Computed values

1. Bi2Se2Te (space group Pm): LDA volume 29.2 Å³/atom [experiment: Bi2Se2Te (R-3m): volume = 29.43 Å³/atom (diffraction)]
2. PdCo3SiGe3 (space group Cm), -1.6% (100) biaxial strain: HSE06 volume 13.1 Å³/atom
3. ordered Hf0.5Ti0.5PtCuIn (space group I-4): r2SCAN volume 17.0 Å³/atom
4. Mg3MnO4 (space group Cmmm): r2SCAN volume 9.7 Å³/atom